Simulation summary

formula; space group; system; measured; theory; result
PbSnTe2; R-3m; -; -; HSE06@PBE; calculated band gap 0.53 eV
Ga3InN; Pm-3m; -; -; PBEsol; "density of states within about 0.2 eV of the Fermi level 0.461 states/eV per atom; Drude plasma energy (mean over directions) 5.965 eV; resistivity times mean free path, ρλ (mean over directions) 9.996 10⁻¹⁶ Ω m²"
barium dibromide; Pnma; using the BaCl2 cell parameters; -; PBEsol; "mean distance to the nearest neighbour 3.099 Å; mean distance from the Br site to its first shell of neighbours 3.394 Å"
table salt; -; -; shear modulus 14.9 GPa, Young's modulus 40 GPa (rock salt), C11 48.6 GPa (NaCl type, single crystal), C12 12.6 GPa (single crystal), C44 12.8 GPa (halite, single crystal, 298 K); PBE; "hole mass (harmonic mean over directions) 1.366 m_e; shear modulus (Hill average) 14.19 GPa; Young's modulus (Hill average) 35.47 GPa; elastic constant C11 47.24 GPa; elastic constant C12 11.82 GPa; elastic constant C44 12.23 GPa"
BeS2Sn; P-4m2; using the BeZnS2 cell parameters; -; PBEsol; "mean distance to the nearest neighbour 2.106 Å; mean distance from the Sn site to its 4 nearest neighbours 2.520 Å"
CSi2; I-4m2; -; -; PBEsol; volume 12.9 Å³ per atom
alpha-elemental tin; -; biaxially strained by +1% in the (001) plane; -; r²SCAN; "density of states within about 0.2 eV of the Fermi level 0.035 states/eV per atom; energy relative to the unstrained cell 1.474 meV/atom; mean in-plane stress, positive in tension 0.652 GPa"
GaBNP; P3m1; -3% biaxial strain in the (0001) plane; -; revPBE; mean electron effective mass 0.24 electron masses
rocksalt lead(II) selenide; -; biaxially strained by -0.8% in the (001) plane; unstrained PbSe (Fm-3m): volume 28.67 Å³/atom (298 K, diffraction); PBEsol+SOC; volume 27.7 Å³ per atom
CNNb2W2; P4mm; -; -; PBEsol; formation energy -0.61 eV per atom
layered LiRhO2; R-3m; -; a = 3.02, c = 14.3 Å (CsCl2I type); PBEsol; "density 6.325 g/cm³; mean distance to the nearest neighbour 2.079 Å; lattice constant a 3.047 Å; lattice constant c 13.89 Å; mean distance from the Rh site to its 6 nearest neighbours 2.050 Å"
TaAlRu2; P4/mmm; -; -; MACE-MPA-0 (machine-learned potential); "shear modulus (Hill average) 132.0 GPa; Young's modulus (Hill average) 340.3 GPa; elastic constant C11 449.0 GPa; elastic constant C12 174.1 GPa; elastic constant C13 168.6 GPa; elastic constant C33 495.9 GPa"